First-principles data

formula	symmetry	case	experiment	theory	remark	result
ordered Cd0.25Zn0.75WO4	P2	-	-	DFT (r2SCAN)	without LO-TO splitting	highest phonon wavenumber at q = 0 (without LO–TO splitting) 901 1/cm
Zn3AsCl2I	Pm	-	-	GLLB-SC	-	CBM effective mass 0.23 mₑ
ordered Cd0.75Zn0.25Se0.75Te0.25	Cm	ε_[100] = +1.5%, uniaxial	-	MACE-MPA-0 (machine-learned potential)	without LO-TO splitting	highest phonon wavenumber at q = 0 (without LO–TO splitting) 171 1/cm
MgSnNi2	Fm-3m	-	volume 14.17 Å³/atom (diffraction)	DFT (r2SCAN)	-	average volume per atom 14.3 A^3/atom
PtIr2CuAl4	P4mm	-	-	DFT (r2SCAN)	-	calculated electronic band gap 0.00 eV
ZrSn2Ga	I4/mmm	-	-	r2SCAN+D3(BJ)-ATM	-	average volume per atom 21.3 A^3/atom
Al2NP	P3m1	-	-	vdW-DF2	-	isotropic shear modulus μ (Hill approximation) 63.86 GPa; E_VRH 158.4 GPa; C11 183.9 GPa; C12 55.04 GPa; C13 53.09 GPa
CrPd4Au	Pmmm	-	-	DFT (PBEsol)	-	calculated electronic band gap 0.00 eV
WH	P63/mmc	-4.5% biaxial strain in the (0001) plane, other dimensions held	-	DFT (r2SCAN)	without LO-TO splitting	highest phonon wavenumber at q = 0 (without LO–TO splitting) 1216 1/cm
ordered Ge0.125Si0.875	I-42m	under biaxial strain of +3% in the (001) plane, other dimensions fixed	-	DFT (PBEsol)	-	calculated minimum direct band gap 0.401 eV
Ba2MnO3	Immm	-	-	DFT (LDA)	-	DOS within ~0.2 eV of EF 0.210 states/eV per atom; spin polarization near EF -28.27 %; largest local spin magnetic moment μ_spin 3.121 μB
CuAl7	P4/mmm	in the unit cell of AgAl7	-	DFT (r2SCAN)	doubtful	DOS within ~0.2 eV of EF 0.344 states/eV per atom